Calculated properties

As measured, Zn0.6Mg0.4O (alloy, wurtzite, P63mc) has an optical gap of 4.35 eV (film, 298 K, approximate, excitonic absorption edge, barrier layers, optical transmittance). PBEsol+U gives substitutional Cu on the Zn site (site 3 of 3) in Mg2Zn3O5 [Cm] (1 out of 9) (remark: doubtful) a calculated widest gap near the Fermi level of 0.977 eV.
Experimentally, GeSe (orthorhombic layered, Pnma) has an ionisation energy of 5.48 eV (XPS). LDA gives a free-standing 2D crystal of orthorhombic GeSe (5 layers thick) an ionization potential of 4.9 eV.
LDA gives the ZrTiSi4 (010) surface [Pmmn] (3.6 Å thin film) a mean distance to the nearest neighbour of 2.452 Å, a distance between the film's outermost nuclei of 2.964 Å and a shortest distance between two atoms of 2.283 Å.
When bulk SiO2 (P42/mnm) is measured, the optical gap is 8.75 eV (single crystal, 290 K, optical absorption threshold). LDA predicts that the SiO2 (110) surface [C2221] (4.3 Å thin film) has a calculated smallest direct gap of 5.551 eV.
GGA-PBE predicts that CuOsO3 [R-3c] has a formation energy of -0.7 eV per atom.
GGA-PBE gives the NbW2Mo3 (010) surface [Amm2] (4.5 Å thin film) a mean distance to the nearest neighbour of 2.610 Å, a distance between the film's outermost nuclei of 2.547 Å and a shortest distance between two atoms of 2.561 Å.
r²SCAN predicts that Rb2KF3 [C2/c] has an energy of mixing from KF and RbF in the Fm-3m structure of 6.466 meV/atom.
LDA gives TaVSn2S6TeSe [P3m1] a density of states within about 0.4 eV of the Fermi level of 0.416 states/eV per atom, a spin polarisation near the Fermi level of 33.78 % and a largest spin moment on one atom of 1.125 μB.